hybrid DFT (HSE06) gives Al₂Co₃W (space group P4/mmm, No. 123) (+0.75% (001) biaxial strain) a calculated bandgap of 0.00 eV. PET-MAD-S 1.6 (machine-learned potential) predicts that IrLaP (space group I4₁md, No. 109) has a ΔH_f of -1.32 eV/atom. AM05 gives HgMg₆Se₃Te₄ (space group R3m, No. 160) a V/N of 30.9 Å³/atom. DFT (r2SCAN) gives ordered Sn₀.₁Ge₀.₉ (space group R3m, No. 160) a frequency of the lowest Γ-point optical mode (negative values denote imaginary frequencies) of 41.85 cm-1. hybrid DFT (HSE06) predicts that CN₂Sn (space group P6₃/mmc, No. 194) (remark: doubtful) has a calculated bandgap of 0.45 eV. BLYP gives AgPd₂Sn₂ (space group P3m1, No. 156) a DOS near E_F (about ±0.2 eV) of 0.335 states/eV per atom. TASK gives InGa3SbAs3 (space group Pm) a calculated bandgap of 0.72 eV. HISS predicts that LiCuHgSiS4 (space group I-4) (remark: doubtful) has a direction-averaged hole mass m_h (harmonic mean) of 2.099 m0. DFT-LDA gives SnW4S3Se7 (space group P3m1) a DOS near E_F (about ±0.4 eV) of 0.468 states/eV per atom. DFT (PBEsol) predicts that BiCa₂Cd₂K₄Sb₃ (space group Fmm2, No. 42) (remark: doubtful) has a ⟨ε_∞⟩ of 9.111 and a direction-averaged n(0) of 3.018. DFT (r2SCAN) gives D022 Pd₃Ta (space group I4/mmm, No. 139) a DOS near E_F (about ±0.2 eV) of 0.338 states/eV per atom and an average electron speed at the Fermi level of 5.606 10⁵ m/s. vdW-DF-cx predicts that C₄Mo₃Nb₅ (space group Cm, No. 8) (remark: doubtful: it includes the strain energy of another functional's geometry) has a mixing energy relative to CMo₂ and CNb₂ in the P-3m1 structure of -28.32 meV atom⁻¹. DFT (r2SCAN) predicts that AlInO₃ (space group Pmn2₁, No. 31) has a calculated bandgap of 2.02 eV. vdW-DF-C09 predicts that AsBaNa (space group F-43m, No. 216) has an incompressibility of 29 GPa. DFT (r2SCAN) gives AgPt₆Sb (space group Fm-3m, No. 225) (remark: without LO-TO splitting) a highest optical phonon frequency at Γ of 194 cm-1. DFT-LDA gives Au3In (space group Pm-3m) a V/N of 17.6 Å³/atom. In experiments on Au3In (Pmmn), the volume is 17.98 Å³/atom (diffraction).